Simulation summary

TiAuIn [F-43m]
functional: PET-OMAD-S+D3(BJ) (machine-learned potential)
remark: without LO-TO splitting
top optical phonon: 214 cm⁻¹

Ag2CrInO4 [C2/m, #12]
functional: HSE06
remark: not the ground state
energy of formation: -1.28 eV per atom

HgAlGaSe2 [C2/m]
functional: DD-RSH-CAM
calculated band gap: 1.95 eV

CH2ClF [P21, #4], at 1 GPa
functional: HSE06+D3
lattice constant a: 4.960 Å
lattice constant b: 4.054 Å
lattice constant c: 6.540 Å
density: 1.820 g/cm³
mean distance to the nearest neighbour: 1.277 Å
shortest distance from C to its first shell of neighbours: 1.084 Å
lab value: CH2ClF (P21): a = 6.768, b = 4.148, c = 5.021 Å (30 K, neutron powder diffraction, on the paper's own axes)